We ran DFT-PBEsol on a boron substitutional on nitrogen (B<sub>N</sub>) (next to 6 W) in MoW<sub>3</sub>N<sub>4</sub> [Cm, #8] (site fraction 1/12) and found that its DOS near E<sub>F</sub> (about ±0.4 eV) is 0.485 states/eV per atom.
We ran PBEsol+D3(BJ) on the (0001) surface of SnO2 [P3121] (12.5 Å film) and found that its CBM depth below vacuum is 5.79 eV. When SnO2 (P42/mnm) is measured, the electron affinity is 4.8 eV.
When MnFeCo2 [Imm2] is calculated with MACE-MPA-0 (machine-learned potential), the modulus of rigidity (Hill average) is 56.51 GPa, the VRH Young's modulus is 149.8 GPa, the ν (Hill average) is 0.326, the polycrystalline P-wave velocity is 5.161 km/s, the transverse sound velocity v<sub>t</sub> of the polycrystalline aggregate is 2.624 km/s and the Debye temperature (elastic) is 387.2 K.
We ran PET-MAD-S 1.6+D3(BJ) (machine-learned potential) on Cs2GeF6 [P-3m1] and found that its E<sub>form</sub> is -3.06 eV/atom.
When a neutral gallium-on-aluminum antisite (Ga<sub>Al</sub>) (site 1 of 2) in AlGaAs<sub>2</sub> [P1, #1] (36-site supercell, all Δμ = 0 relative to the elemental phases) is calculated with DFT-PBE (remark: doubtful), the defect formation energy is 0.28 eV.
We ran PET-OMat-S (machine-learned potential) on SnSi<sub>3</sub> [P3m1, #156] and found that its volume is 23.9 Å3/atom.
When the (010) facet of Zn<sub>2</sub>Ba<sub>3</sub>As<sub>4</sub> [C2/m, #12] (4.5 Å thin film) is calculated with DFT-PBE, the E<sub>vac</sub> − E<sub>VBM</sub> is 2.69 eV.
We ran DFT-PBEsol on Sn<sub>3</sub>SiGe [Pm, #6] and found that its E<sub>form</sub> is 0.08 eV/atom.
We ran DFT-PBEsol on CdZnAs<sub>4</sub> [F222, #22] and found that its Γ-point frequency of the computational cell's topmost phonon branch is 254.9 1/cm and its ΔH<sub>mix</sub> relative to CdAs<sub>2</sub> (I4122) and ZnAs<sub>2</sub> (I4122) is -2.138 meV per atom.
When the (111) facet of C (carbon) [Fd-3m, #227] (4.1 Å layer with hydrogen surface passivation) is calculated with DFT (r2SCAN), the calculated lowest direct bandgap is 3.483 eV. Experiment gives bulk C (Fd-3m) a smallest direct gap of 7.3 eV (ultraviolet reflectance with Kramers-Kronig analysis).
When a silver substitutional on magnesium (Ag<sub>Mg</sub>) in CdMg<sub>2</sub>As<sub>2</sub> [P-4m2, #115] (dopant: Ag, 25%) is calculated with TPSS, the DOS near E<sub>F</sub> (about ±0.4 eV) is 0.214 states/eV per atom.
We ran SevenNet-0 (machine-learned potential) on Ta<sub>2</sub>ScYO<sub>8</sub> [P2, #3] and found that its Debye temperature (elastic) is 402.8 K.
When MoWSSe<sub>3</sub> [Cm, #8] is calculated with r2SCAN+rVV10, the hole effective mass (harmonic mean over directions) is 0.801 m₀.
When the (111) surface of Cu [Fm-3m] (16.8 Å film) is calculated with PW91, the DOS near E<sub>F</sub> (about ±0.2 eV) is 0.318 states/eV per atom.
We ran DFT (r2SCAN) on the (100) facet of TiNbO<sub>4</sub> [I-4m2, #119] (7.8 Å thin film) (remark: doubtful) and found that its DOS near E<sub>F</sub> (about ±0.2 eV) is 0.156 states/eV per atom.
We ran DFT-PBE on Mn2P2As3Br3 [P31m] and found that its net magnetization is 0.86 Bohr magnetons per atom.
When GeSb<sub>2</sub>STe<sub>3</sub> [R3m, #160] is calculated with DFT (LDA), the second-order elastic constant C<sub>44</sub> is 38.78 GPa and the ν (Hill average) is 0.243.
When a boron substitutional on nitrogen (B<sub>N</sub>) (next to 6 Ti) in ZrTiCN [R3m, #160] (dopant: B, 12.5%) is calculated with LAK, the DOS near E<sub>F</sub> (about ±0.4 eV) is 0.268 states/eV per atom.
When an atomically thin sheet of SnSSe [P3m1, #156] (1 ML) is calculated with BLYP+D3 (remark: doubtful), the CBM depth below vacuum is 5.07 eV.
We ran DFT-PBE on the (0001) facet of hcp elemental iron (5.7 Å thin film) (remark: doubtful) and found that its DOS near E<sub>F</sub> (about ±0.2 eV) is 1.388 states/eV per atom.
When a sheet of Ga2SeS [P63mc] (2 layers) is calculated with HSE06@PBE (remark: doubtful), the E<sub>vac</sub> − E<sub>VBM</sub> is 6.41 eV.
When a (001) slab of ZnF<sub>2</sub> (zinc(II) fluoride) (roughly 8 Å in thickness, outermost Zn sites occupied by Cd) is calculated with DFT-PBEsol, the CBM depth below vacuum is 3.74 eV.
We ran SevenNet-l3i5 (machine-learned potential) on TaWN2 [P3m1] and found that its volume is 12.5 Å3/atom.
When the (100) facet of Ni<sub>2</sub>Fe<sub>3</sub> [C2/m, #12] (11.3 Å thin film) is calculated with DFT-PBEsol, the vacuum work function is 4.78 eV.